Simulation summary

When Tl$_{2}$GeS$_{3}$ in No. 2 is calculated with r²SCAN+rVV10, the formation energy per atom is -0.5 eV/atom. We ran r2SCAN on tellurobismuthite (bismuth telluride) and found that its formation energy per atom is -0.3 eV/atom. When Bi2Te3 (R-3m) is measured, the formation enthalpy is -77.4 kJ/mol (298 K). We ran r²SCAN+rVV10 on the (211) facet of AgInGeS₄ in I4̄ (remark: may be polar) and found that its surface energy per unit area is 0.5 J/m². When Fe2NiB in Pnma is calculated with r2SCAN, the net magnetization is 1.3 μB per atom. We ran r2SCAN on CdCu$_{2}$GeSe$_{2}$S$_{2}$ in No. 31 (remark: without LO-TO splitting) and found that its highest phonon wavenumber at q = 0 (without LO–TO splitting) is 358 cm⁻¹. We ran G0W0 from r²SCAN (with r²SCAN's spin-orbit coupling added) on TiBa$_{3}$O$_{5}$ in No. 140 and found that its calculated direct bandgap E$_{g}$,dir (G0W0 with SOC) is 4.77 eV and its lowest direct bandgap relative to the fundamental bandgap (one-shot GW with spin-orbit interaction) is 0.01 eV. When AlMgH$_{5}$ in No. 20 is calculated with r²SCAN+rVV10, the maximum directional lattice thermal conductivity at 300 K from the Boltzmann transport equation with r2SCAN is 22.21 W/m-K. We ran r2SCAN on La2In3Sn3 in P4mm and found that its ratio of the two largest principal plasma energies (smaller/larger) is 1, its total solar absorptance of a smooth, flat surface is 28 %, its visible light transmittance of a film 10 nm thick is 20 %, its −Re(ε)/Im(ε) at a wavelength of 633 nm is 0.77, its optical reflectivity at a wavelength of 633 nm is 72 % and its difference in reflectivity between polarization directions at a wavelength of 633 nm is 2 points. When Pd$_{12}$Te in No. 148 is calculated with PBEsol, the net magnetization is 0.0 μB per atom. We ran r2SCAN on ordered Ga$_{0.75}$Al$_{0.25}$N in No. 6 and found that its ρ$_{calc}$ is 5.45 g/cm³, its E$_{compound}$ − E$_{competing}$ phases is 4 meV/atom and its cohesion energy is 4.80 eV/atom. We ran r2SCAN on Rh$_{3}$Se$_{8}$ in No. 148 and found that its hyperbolic window width ΔE is 0.23 eV, its C* is 4, its lightness index L* is 74.5, its redness (a*) is -4, its CIE 1976 colour parameter b* is 1 and its lowest principal plasma energy is 1.07 eV. We ran r2SCAN on BaNb2O6 in Pbam and found that its r2SCAN phonon thermal conductivity in the a direction at 300 K from Boltzmann transport theory is 2.32 W/m-K, its b-axis lattice thermal conductivity at 300 K from the Boltzmann transport equation with r2SCAN is 2.04 W/m-K, its lattice thermal conductivity along [001] at 300 K obtained by solving the BTE with r2SCAN force constants is 7.36 W/m-K, its κ-weighted median phonon MFP (r2SCAN, BTE, 300 K) is 6.4 nm, its isotopically pure average lattice thermal conductivity at 300 K (r2SCAN, BTE) is 3.92 W/m-K and its four-phonon scattering rate of heat-carrying phonons normalized to their total rate at 300 K (Boltzmann equation, r2SCAN functional) is 8.1 %. We ran r2SCAN on CdAgK in No. 74 and found that its formation energy per atom is 0.0 eV/atom. We ran r2SCAN on ordered CdSe$_{0.5}$S$_{0.5}$ in No. 160 (temperature: 300) and found that its lattice thermal conductivity along [001] at 300 K obtained by solving the BTE with r2SCAN force constants is 7.64 W/m-K. We ran r²SCAN+rVV10 on ordered Cd$_{0.5}$Zn$_{0.5}$Te in No. 115 and found that its formation energy per atom is -0.5 eV/atom. When Sc2Ti2O7 in C2/m is calculated with G0W0 from r²SCAN, with spin-orbit coupling where it matters, averaged at 300 K, over all directions, the average electron effective mass (G0W0) is 4.107 mₑ. When AlHg$_{2}$AgTe$_{4}$ in No. 121 is calculated with r2SCAN, the atomic volume is 33 A^3/atom. We ran HSE06 on bismuth scandate in No. 161 and found that its atomic volume is 14 A^3/atom. In experiments on BiScO3 (C2), the volume is 13.73 Å³/atom (diffraction). We ran r²SCAN, harmonic on rock-salt HfC in Fm-3m and found that its maximum phonon energy ħω_max (r²SCAN) is 706 cm⁻¹, its softest cell-doubling zone-boundary phonon in r2SCAN (imaginary frequencies given as negative) is 131 cm⁻¹ and its r2SCAN upper-to-lower edge frequency ratio of the lowest phonon band gap (1 if no gap) is 1.72. When MoZrN in No. 189 is calculated with r2SCAN, the formation energy per atom is -0.3 eV/atom. We ran r²SCAN+U on KNiAsO4 in R-3 and found that its net magnetization is 0.0 μB per atom. When Ga$_{3}$PtY$_{4}$ in No. 44 is calculated with r2SCAN, the atomic volume is 23 A^3/atom. When ErVO4 in I41/amd is calculated with HSE06, of the electrons alone, at long wavelengths, the birefringence Δn is 0.175 and the refractive index is 1.943. When a HfLa$_{2}$O$_{5}$(101) slab in No. 62 is calculated with r2SCAN, the surface energy per unit area is 1.0 J/m².